Simulation summary

Within PW91, SiSn (P3̄m1, no. 164) is found to have a volume of 27.5 Å³/atom. As measured, FeB (Pnma) has a volume of 8.23 Å³/atom (300 K, diffraction). Within PET-OMat-S (machine-learned potential), FeB (Cmcm, no. 63) is found to have a volume of 8.0 Å³/atom. When HgTe (F-43m) is measured, the volume is 34.01 Å³/atom (diffraction). B1 HgTe was studied in GGA-PBE, where its volume equals 29.3 Å³/atom. When SiC (P63mc) is measured, the volume is 10.36 Å³/atom (6-layer polytype, diffraction). Within GGA-PBE, moissanite-6H (SiC) (starting from P63mc structure 2) is found to have a volume of 10.6 Å³/atom.